HSE predicts that anti-bixbyite magnesium nitride has a computed direct band gap of 2.75 eV. Experimentally, Mg3N2 (Ia-3) has a band gap of 2.8 eV.

HSE predicts that silicon carbide (SiC) (space group P-3m1, No. 164) has a computed direct band gap of 2.83 eV. In the lab, SiC (cubic, F-43m) shows a smallest direct gap of 6.0 eV (300 K).

HSE predicts that Mg₄P₆N₁₂Te (space group P6₃mc, No. 186) has a computed direct band gap of 4.97 eV.

HSE06+D3 gives SrCu₂O₄ (space group Fmmm, No. 69) a computed direct band gap of 2.88 eV, a bandgap calculated with spin–orbit coupling (SOC) of 2.44 eV, a crystallographic density Dx of 4.91 g/cm³ and a formation energy ΔEcp relative to the most competing phases of 41 meV per atom.

HSE06+D3 gives Sn(BF4)2 (space group C2) a computed direct band gap of 6.79 eV, a crystallographic density Dx of 3.30 g/cm³ and a formation energy ΔEcp relative to the most competing phases of 9 meV per atom.

HSE gives calcite-type magnesium carbonate a computed direct band gap of 7.58 eV.

HSE predicts that Y₂Bi₂O₇ (space group P2₁, No. 4) has a computed direct band gap of 2.39 eV.

HSE predicts that Ba3Al2ThO8 (space group P21) has a computed direct band gap of 5.83 eV.